cubic antiperovskite Ca3GeO (Pm-3m) | r²SCAN+rVV10 | calculated electronic band gap: 0.21 eV [measured: Ca3GeO (Imma): band gap = 0.8 eV (powder, diffuse reflectance)]
CaRuCuSi2 (#119) | SCAN | DOS within ~0.2 eV of E_F: 0.512 states/eV per atom
Cd3HgF8 (Pm) | PBEsol+D3(BJ) | m_e*: 0.30 m_e
NaIrS2 (#164) | PET-OMAD-S (machine-learned potential) | bulk modulus B_0: 74 GPa
YSc5AlN7 (#160) | r²SCAN+D3(BJ) | m_e*: 0.27 m_e
NaInSnO4 (#82) | SevenNet-l3i5+D3(BJ) (machine-learned potential) | E_f: -1.49 eV/atom
Sr3PtO4 (I4/mmm) | DFT (PBEsol) | ε_s: 31.9
V3Ta2NbC6 (#164) | r2SCAN meta-GGA | DOS within ~0.4 eV of E_F: 0.419 states/eV per atom
SnSTe (#186) | DFT-LDA (remark: doubtful: it relaxed to a cell whose proportions differ from the given one's by over 8%) | lowest optical-branch frequency at the BZ center (negative for an imaginary mode): 33.34 cm⁻¹
ordered Sc0.5Ga0.5N (#25), same cell size and shape as ScInN2 | DFT (PBEsol) | average nearest-neighbor distance ⟨d_NN⟩: 2.197 Å | ⟨d_NN⟩ (Ga site, 6-fold coordination): 2.269 Å
Ta6C5 (#12), -1% (001) biaxial strain | HSE06 hybrid DFT | calculated electronic band gap: 0.00 eV
Pb3Ge3S2Se2Te2 (Cm) | DFT (PBEsol) (remark: without LO-TO splitting) | highest optical phonon frequency at Γ: 225 cm⁻¹
Zn2GeO4 (Imma) | rigid-ion Morse (force field) | atomic volume: 10.2 Å3/atom [measured: Zn2GeO4 (R-3): volume = 13.41 Å³/atom (diffraction)]
B4PAsSb2 (#38), -0.75% (010) biaxial strain | DFT (PBEsol) | lowest optical-branch frequency at the BZ center (negative for an imaginary mode): 94.63 cm⁻¹ | lattice thermal conductivity (κ_xx + κ_yy + κ_zz)/3 at 300 K: 173.4 W/(m·K) | isotropic average of the lattice thermal conductivity tensor at 300 K in the absence of isotopic disorder: 208.3 W/(m·K)
VPd (#129) | HSE06 hybrid DFT (remark: doubtful) | average v_F: 2.640 10⁵ m/s
InB3N4 (#6) | MGGAC | m_e*: 0.32 m_e